{"compound": "MoBr3", "space_group": "Pmmn, no. 59", "method": "vdW-DF3-opt2", "Mo spin magnetic moment m_s [Bohr magnetons]": 1.47}
{"compound": "BaSnS2", "space_group": "P21/c, no. 14", "method": "HSEsol", "lattice parameter along the a axis [angstrom]": 6.046, "unit-cell edge length b [angstrom]": 12.114, "unit-cell parameter c [angstrom]": 6.214, "β [deg]": 96.73, "experiment": "a = 6.092, b = 12.162, c = 6.246 Å (monoclinic, P21/c setting, powder XRD, on the paper's own axes)"}
{"compound": "MAX-phase V2GeC", "method": "r²SCAN-L", "volume [Å³ per atom]": 12}
{"compound": "BaEr2ZnO5", "space_group": "Pnma, no. 62", "method": "PBE+D3", "remark": "of the electrons alone, at long wavelengths", "n": 2.13, "Δn": 0.0230}
{"compound": "NiAs-type PtSn", "space_group": "P63/mmc", "method": "LAK", "volume [Å³ per atom]": 21, "experiment": "volume 19.78 Å³/atom (diffraction)"}
{"compound": "Eu2ZnGe2OS6", "space_group": "P-421m, no. 113", "method": "r²SCAN+D4", "net magnetization [μB per atom]": 1.2}
{"compound": "xenotime YPO4", "method": "vdW-DF2", "volume [Å³ per atom]": 13, "experiment": "volume 11.87 Å³/atom (diffraction)"}
{"compound": "Yb2Ni12P7", "space_group": "P-6, no. 174", "method": "PBE+D3", "net magnetization [μB per atom]": 0.0}